Simulation summary

## Si2CP4 (Aea2), sheared by +5.4% between the [010] and [100] axes
DFT-r2SCAN results
calculated minimum direct band gap: 0.835 eV

## Ni7GeAs2 (I4/mmm)
MACE-MPA-0 (machine-learned potential) results
remark: without LO-TO splitting
highest optical phonon frequency at Γ: 269 cm⁻¹

## CS14 (R-3m), at p = 1 GPa
HSE06+D3 results
cell parameter a: 10.66 Å
lattice constant c: 11.36 Å
density ρ: 2.052 g/cm³
mean nearest-neighbour distance: 1.936 Å
shortest center-to-vertex distance in the C coordination polyhedron: 1.541 Å
longest center-to-vertex distance in the C coordination polyhedron: 1.541 Å
observed: CS14 (rhombohedral, R-3m) at ambient pressure: a = 10.668, c = 11.551 Å (single crystal, X-ray diffraction)

## Ga4TeSe3 (Cm), +1.6% uniaxial strain along [010]
r²SCAN+D3(BJ) results
cell volume per atom: 26.4 Å^3/atom

## L12 FePd3, uniaxial [110] strain of -1.6%
DFT-PBEsol results
DOS within ~0.2 eV of E_F: 0.856 states/eV per atom
average v_F: 2.779 10⁵ m/s
spin polarization near the Fermi level: -51.62 %
maximum atom-resolved spin moment: 3.318 Bohr magnetons
E_strain: 2.839 meV per atom
applied uniaxial stress (σ > 0 for tension): -4.126 GPa
observed: unstrained FePd3 (Cu3Au type, Pm-3m): ordered moment = 2.7 μB (for Fe)

## MgPb4S5 (R-3m)
SCAN+rVV10 results
calculated electronic band gap: 0.53 eV

## KAgC2N2 (R-3m)
DFT-HSE06 results
calculated electronic band gap: 4.59 eV

## Zr2Ti2BiSb (I4mm)
SevenNet-0 (machine-learned potential) results
Voigt–Reuss–Hill shear modulus: 24.14 GPa
VRH Young's modulus: 67.57 GPa
single-crystal elastic constant C11: 113.4 GPa
single-crystal elastic constant C12: 105.6 GPa
single-crystal elastic constant C13: 101.4 GPa
single-crystal elastic constant C33: 200.2 GPa

## InAl6As3Sb4 (R3m), at the lattice parameters of InGa6As3Sb4
DFT-PBEsol results
calculated electronic band gap: 0.00 eV

## Ta4Mo3 (C2/m)
SOGGA11 results
ΔE_f: -0.18 eV per atom

## CO2 (R-3c)
r²SCAN+D3(BJ) results
cell volume per atom: 13.5 Å^3/atom
observed: CO2 (Pa-3): volume = 14.82 Å³/atom (150 K, diffraction)

## rubidium orthosilicate (P-1), uniaxial [100] strain of -3%
MACE-MPA-0 (machine-learned potential) results
E_strain: 2.906 meV per atom
applied uniaxial stress (σ > 0 for tension): -1.492 GPa